According to rev-vdW-DF2, BiSe4V (C2/m, No. 12) has a V/N of 24.1 A^3/atom. According to DFT-PBEsol, CdZr2Mo (P4/mmm) has a V/N of 19.6 A^3/atom. According to DFT-PBEsol, AuSnZr (Pnma, No. 62) has a V/N of 20.2 A^3/atom. According to vdW-DF-cx, tantalum disulfide (R-3m, No. 166) (2 GPa) has a V/N of 18.3 A^3/atom. When TaS2 (Fmm2) at ambient pressure is measured, the volume is 35.06 Å³/atom (diffraction). According to DFT-PBEsol, CdMgSe6Zn4 (P3m1, No. 156) has a V/N of 24.0 A^3/atom. According to DFT-r2SCAN, Mo3Nb4V2 (P-3m1, No. 164) (biaxially strained by -1% in the (0001) plane) has a V/N of 16.0 A^3/atom. At the DFT-r2SCAN level, BaC6Ta4 (P4/mmm, No. 123) (uniaxially strained by -1% along [110]) shows a V/N of 15.1 A^3/atom. At the M06-SX level, InPd2Zn (Fm-3m, No. 225) shows a V/N of 16.0 A^3/atom. According to rMS-RPBEl, Fe2O9RuSr3 (P4/mmm, No. 123) (remark: doubtful) has a V/N of 12.0 A^3/atom. At the DFT (LDA) level, Fe2IrZn (Cmmm) (spins parallel) shows a V/N of 11.9 A^3/atom. According to DFT-HSE06, In3GaP2As2 (C2) (remark: doubtful: the cell may not be fully relaxed) has a V/N of 25.8 A^3/atom. At the rSCAN level, ordered HgSe0.5S0.5 (P-4m2, No. 115) shows a V/N of 27.9 A^3/atom. According to WC, InPRb (C2/m, No. 12) has a V/N of 28.1 A^3/atom. According to PET-OMat-S (machine-learned potential), Pb3S2Sn3Te4 (Pm, No. 6) (uniaxially strained by +1% along [100]) has a V/N of 32.0 A^3/atom. At the DFT-r2SCAN level, Sc3IrO6 (R-3) shows a V/N of 11.8 A^3/atom. According to DFT-HSE06, In2Pd3Sn3 (R-3m, No. 166) (5 GPa) has a V/N of 19.5 A^3/atom.